When Al3In2BN6 (P3m1) is calculated with GGA-PBE (remark: doubtful: the gap is so narrow that the bands may be inverted), the directionally averaged hole effective mass (harmonic mean) is 0.530 m_e.
We ran r²SCAN+D3(BJ) on Li (Im-3m) and found that its volume is 20.2 Å3/atom. When it is measured, the volume is 21.61 Å³/atom (293 K, diffraction).
We ran r²SCAN on intermetallic RuCoAl2 (P21) (+3% biaxial strain in the (100) plane) and found that its electronic density of states near the Fermi level (within about 0.2 eV) is 0.671 states/eV per atom.
We ran MACE-MPA-0 (machine-learned potential) on bismuth yttrium aluminum oxide (Bi2YAlO6) (P4/mmm) and found that its lowest optical phonon frequency at Γ (imaginary shown as negative) is -279.3 cm^-1.